Simulation summary

| Compound | Space group | System | Functional | Remark | Result | experiment |
|---|---|---|---|---|---|---|
| full-Heusler MnCo2Al | - | +1.6% biaxial (001) strain at constant perpendicular cell length | r²SCAN | - | lowest zone-centre optic mode frequency (negative when imaginary) 227.1 1/cm | - |
| wurtzite ZnO | - | ε_biax = +1.2% in the (10-10) plane | GGA-PBEsol | - | atomic volume 11.9 Å^3/atom | unstrained ZnO (P63mc): volume = 11.90 Å³/atom (298 K, diffraction) |
| ordered Co4Si0.5Ge0.5 | P4/m | - | PET-OMat-S (machine-learned potential) | - | incompressibility 173 GPa | - |
| TaTiMo10 | P-1 | - | SOGGA | doubtful: it includes the strain energy of another functional's geometry | formation energy referenced to the C2/m phases of TiMo5 and TaMo5 -2.098 meV per atom | - |